Calculated properties

crystal; symmetry; system; theory; remark; result; experiment
Ag₃SH₂; Immm; -; GGA-PBEsol; -; formation energy per atom 0.18 eV/atom; -
TiMo₂; Fd3̄m; -; EAM (force field); -; lowest zone-center optical phonon frequency (negative if imaginary) 88.35 cm⁻¹; -
V₄Mo₃Ni; P4/mmm; -; r²SCAN; -; cell volume per atom 13.9 A^3/atom; -
ZrV₂C; Cmcm; -; r²SCAN; -; formation energy per atom -0.39 eV/atom; -
InGeP; R3m; -; r²SCAN; -; "near-Fermi-level density of states (DOS, window half-width ≈ 0.2 eV) 0.290 states/eV per atom; average band velocity magnitude at EF 7.973 10⁵ m/s"; -
Li₂GeF₆; R3; -; PET-MAD-S 1.6 (machine-learned potential); -; cell volume per atom 10.6 A^3/atom; Li2GeF6 (P321): volume 10.48 Å³/atom (diffraction)
Sc₃AlGaN₅; Imm2; -; PET-MAD-S 1.6 (machine-learned potential); without LO-TO splitting; highest-frequency Γ mode without LO–TO splitting 723 cm⁻¹; -
AgInSe₂; P4₂/m; -; HLE17; -; mh* (harmonic average over directions) 1.621 m₀; -
MnNi₅; P6̄2m; under biaxial strain of -0.75% in the (0001) plane; HSE12s; -; net magnetic moment μ 1.61 μB per atom; -
ScInGaAlO₆; R3; -; GGA-PBEsol; -; "GH 81.51 GPa; Young's modulus (Voigt–Reuss–Hill average) 205.6 GPa; C11 338.6 GPa; C12 161.0 GPa; C13 57.72 GPa"; -
C₁₇H₁₅PO₄; P1; -; HSE06+D3(BJ); doubtful: it includes the strain energy of another functional's geometry; formation energy per atom -0.23 eV/atom; -
WIrNi₄; F4̄3m; -; MACE-MPA-0 (machine-learned potential); -; "GH 142.5 GPa; Young's modulus (Voigt–Reuss–Hill average) 372.4 GPa; C11 505.1 GPa; C12 228.6 GPa; C44 145.5 GPa; VRH Poisson's ratio 0.306"; -
Rb₂KAg₃Sb₂; R3̄m; under biaxial strain of +1% in the (101̄0) plane; evGW@r2SCAN; -; calculated minimum vertical band gap 2.170 eV; -
BaSrLa2N2O2; R3m; R3m order with 20% unlike pairs; SevenNet-l3i5 (machine-learned potential); -; total energy minus that of the R3m configuration in which 40% of pairs are unlike 8.531 meV/atom; -
PtNi₃Si₂; P6̄m2; -; MACE-MPA-0 (machine-learned potential); without LO-TO splitting; highest-frequency Γ mode without LO–TO splitting 368 cm⁻¹; -
Si3Bi4; P-43m; -; PET-OMat-S (machine-learned potential); -; formation energy per atom 0.34 eV/atom; -
Ca₄Zn₂Al; R3̄m; -; r²SCAN; -; calculated electronic band gap 0.00 eV; -
Ti₄Ir₂Si₃Ge; Immm; -; PET-OMat-S (machine-learned potential); -; formation energy per atom -0.84 eV/atom; -
MnZr₃O; Cmcm; -; r²SCAN; -; θD from the mean sound velocity 467.4 K; -
Pb3Zn3Se5Te; P3m1; -; HSE06; -; cell volume per atom 31.3 A^3/atom; -
La2PdPtGe2N2; P-4m2; -; PET-OMat-S (machine-learned potential); -; lowest zone-center optical phonon frequency (negative if imaginary) 68.57 cm⁻¹; -
Cd2SiTe4; I-42m; -; HSE06; -; "calculated minimum vertical band gap 2.365 eV; mh* (harmonic average over directions) 0.511 m₀"; -
KAgCl₃; C2/c; -; SCAN+rVV10; -; relative energy vs. the R3̄c polymorph 42.53 meV/atom; -
Pd₆AuCu; P4/mmm; -; HSE06; doubtful; near-Fermi-level density of states (DOS, window half-width ≈ 0.2 eV) 0.754 states/eV per atom; -